First-principles data

formula & symmetry & system & method & remark & result & measured \\
\hline
Al$_{3}$Au$_{7}$ & #186 & mercury-for-aluminum substitution (HgAl), 1-in-12 replacement & LDA & doubtful: it includes the strain energy of another functional's geometry & substitution energy 0.90 eV & - \\
SrCuFeCoF8 & Cmm2 & - & PBEsol & - & energy of formation -2.22 eV per atom & - \\
ScFe4Ga4Al4 & I4/mmm & neutral Fe-on-Ga antisite, 26-atom cell & vdW-DF-C09 & - & density of states within about 0.4 eV of the Fermi level 0.642 states/eV per atom; spin polarisation near the Fermi level -24.42 %; net spin moment of the cell 12.82 μB; largest spin moment on one atom 2.385 μB & - \\
Al$_{6}$P$_{5}$As & #21 & tellurium-for-arsenic substitution (TeAs), 1-in-6 replacement & r²SCAN & - & lattice constant a 5.525 Å; lattice constant b 16.57 Å; lattice constant c 5.510 Å; mean distance from the doped site to its 4 nearest neighbours 2.657 Å; change in volume per atom 0.464 % & - \\
PuPt2Si2 & P4/nmm & (100) surface, 8.4 Å film & r²SCAN & not the ground state; doubtful: it includes the strain energy of another functional's geometry & surface energy 1.35 J/m² & - \\
Y2Au2Hg3 & C2/m & - & r²SCAN & - & energy of formation -0.59 eV per atom & - \\
Ti3W & Cmcm & (001) surface, 8.8 Å film & vdW-DF-cx & doubtful: it includes the strain energy of another functional's geometry & surface energy 2.29 J/m² & - \\
LaZnAsN & P63mc & neutral N-on-As antisite, 32-atom cell & HSE06 & - & density of states within about 0.4 eV of the Fermi level 0.560 states/eV per atom & - \\
CdCaI$_{4}$ & #12 & neutral oxygen interstitial (O$_{\mathrm{i}}$), 36-atom cell, chemical potentials of the pure elements & rVV10 & - & defect formation energy -0.76 eV & - \\
KBS$_{2}$ (potassium metathioborate) & #167 & (11-20) facet, film 7.8 angstroms in thickness & BEEF-vdW & doubtful: it includes the strain energy of another functional's geometry & surface energy 0.30 J/m² & - \\
Sn$_{2}$Cu$_{3}$Ni$_{6}$Sb (10-10) & #164 & film 3.6 angstroms in thickness & HSE06 & - & density of states within about 0.2 eV of the Fermi level 0.360 states/eV per atom & - \\
La2Pd6B & P-3m1 & (0001) surface, 21.2 Å film & r²SCAN & - & surface energy 0.92 J/m² & - \\
ordered HfAl$_{2.5}$Ga$_{0.5}$ & #21 & - & HSE06 & - & computed band gap 0.00 eV & - \\
Ba2Cu4GeSb3 & P-4m2 & neutral Cu vacancy (site 3 of 3), 30-atom cell & r²SCAN & - & density of states within about 0.4 eV of the Fermi level 0.370 states/eV per atom & - \\
Ru$_{3}$GeSi$_{2}$ & #123 & neutral ruthenium vacancy defect (VRu) (14-fold site), 24-atom cell, chemical potentials of the pure elements & revTPSS & doubtful: it includes the strain energy of another functional's geometry & defect formation energy 2.42 eV & - \\
FeCaC & - & (100) thin film, thickness t ≈ 12 Å (ordered-cell indices), Y substitution at the outermost Ca sites & PBEsol+DMFT & - & largest lasting moment of a d shell in the paramagnet 0.296 μB; largest instantaneous moment of a d shell 1.771 μB; mass enhancement of the quasiparticles 1.182 & - \\
HZnOF & #62 & - & r²SCAN & - & lattice constant a 10.31 Å; lattice constant b 3.127 Å; lattice constant c 4.631 Å & a = 10.228, b = 3.112, c = 4.716 Å (diffraction, on the paper's own axes) \\
B3N2P & C222 & C substituting for N (site 3 of 3), 1 in 8 & r²SCAN & - & computed widest gap near the Fermi level 0.858 eV; computed gap between filled and empty levels 0.000 eV & - \\
ordered In$_{0.4}$Al$_{0.6}$Sb (010) & #44 & film 11.1 angstroms in thickness & r²SCAN & - & surface energy 0.48 J/m² & - \\
Ni$_{6}$Ge$_{2}$Si (10-10) & #189 & film 5.6 angstroms in thickness & LDA & - & work function 4.89 eV & - \\
MgCd4O5 & I4/mmm & (110) surface, 6.9 Å film & r²SCAN & - & ionization potential 4.77 eV & - \\
In$_{3}$P$_{2}$As & #6 & neutral antisite indium on the arsenic sublattice (InAs) (site 2 of 2), 24 atoms per supercell & PBEsol & - & computed gap between filled and empty levels 0.000 eV & - \\
Al$_{7}$AgLa$_{2}$ & #99 & zinc-for-aluminum substitution (ZnAl) (site 4 of 5), 1-in-28 replacement & PBEsol & - & density of states within about 0.4 eV of the Fermi level 0.347 states/eV per atom & - \\
AlGa$_{3}$In$_{2}$Sb$_{6}$ & #115 & - & PBEsol & - & shear modulus (Hill average) 25.12 GPa; Young's modulus (Hill average) 64.08 GPa; elastic constant C11 84.08 GPa; elastic constant C12 23.17 GPa; elastic constant C13 35.69 GPa & - \\
Al5BN3As3 & P3m1 & neutral N vacancy (site 1 of 3), 48-atom cell & vdW-DF3-opt1 & - & density of states within about 0.4 eV of the Fermi level 0.136 states/eV per atom & - \\
CuBi3O6 & P2/m & - & HSE06 & - & lattice constant a 4.007 Å; lattice constant b 5.546 Å; lattice constant c 6.739 Å; density 8.921 g/cm³; mean distance to the nearest neighbour 2.050 Å; β of the conventional cell 102.1 ° & - \\
AlCo$_{2}$Mn & #225 & - & LDA & - & density of states within about 0.4 eV of the Fermi level 0.794 states/eV per atom; spin polarisation near the Fermi level 68.38 %; largest spin moment on one atom 2.544 μB & - \\
Mn$_{23}$C$_{6}$ & #225 & platinum-for-manganese substitution (PtMn) (3-fold site), 1-in-23 replacement & LDA & doubtful & density of states within about 0.4 eV of the Fermi level 1.248 states/eV per atom; spin polarisation near the Fermi level 0.55 %; net spin moment of the cell 4.248 μB; largest spin moment on one atom 0.871 μB & - \\
Al$_{6}$P$_{5}$Sb & #156 & silicon-for-phosphorus substitution (SiP) (site 5 of 5), 1-in-15 replacement & HSE06 & - & substitution energy 2.04 eV & - \\
La2Zn2AsSbO2 & P4mm & In substituting for Zn, 1 in 8 & r²SCAN & - & lattice constant a 4.212 Å; lattice constant c 9.280 Å; mean distance from the doped site to its 8 nearest neighbours 2.913 Å; change in volume per atom 1.682 % & - \\
AmCl$_{3}$ (americium(III) chloride) & #176 & (10-10) facet, film 12.7 angstroms in thickness & PBEsol & doubtful & density of states within about 0.2 eV of the Fermi level 1.963 states/eV per atom; spin polarisation near the Fermi level 100 % & - \\
CaPb4S5 & I4/m & neutral Ca-on-Pb antisite, 40-atom cell, from the pure elements & vdW-DF3-opt1 & doubtful: it includes the strain energy of another functional's geometry & defect formation energy -3.30 eV & - \\